Compound; Symmetry; Method; Result
Mg4NdCa2Ge4; Immm, No. 71; the Hubbard-I limit (on PBEsol, with multiplets scaled to measurement); "valence of the f ion in the Hubbard-I limit 3; Hubbard-I charge-transfer energy Δ_CT (filled bands → f shell) 1.8 eV"
LaGd2Al4; Immm; the Hubbard-I limit (on PBEsol, with multiplets scaled to measurement); "valence of the f ion in the Hubbard-I limit 3; Hubbard-I charge-transfer energy Δ_CT (filled bands → f shell) 4.4 eV"
SmNa3Br6; R-3, No. 148; the Hubbard-I limit (on PBEsol, with multiplets scaled to measurement); "valence of the f ion in the Hubbard-I limit 3; Hubbard-I charge-transfer energy Δ_CT (filled bands → f shell) 2.7 eV"
B1 NpAs; -; the Hubbard-I limit (on PBEsol, with multiplets scaled as the lanthanides' are); "valence of the f ion in the Hubbard-I limit 3; Hubbard-I charge-transfer energy Δ_CT (filled bands → f shell) 4.4 eV"
Mg2EuN2; P-3m1, No. 164; the Hubbard-I limit (on PBEsol, with multiplets scaled to measurement); valence of the f ion in the Hubbard-I limit 2
Pd6EuLa; P4/mmm, No. 123; the Hubbard-I limit (on PBEsol, with multiplets scaled to measurement); "valence of the f ion in the Hubbard-I limit 3; Hubbard-I charge-transfer energy Δ_CT (filled bands → f shell) 0.8 eV"
HoOF; R-3m; the Hubbard-I limit (on PBEsol, with multiplets scaled to measurement); "valence of the f ion in the Hubbard-I limit 3; Hubbard-I charge-transfer energy Δ_CT (filled bands → f shell) 6.5 eV"
Mg2Eu; P63/mmc, No. 194; the Hubbard-I limit (on PBEsol, with multiplets scaled to measurement); valence of the f ion in the Hubbard-I limit 2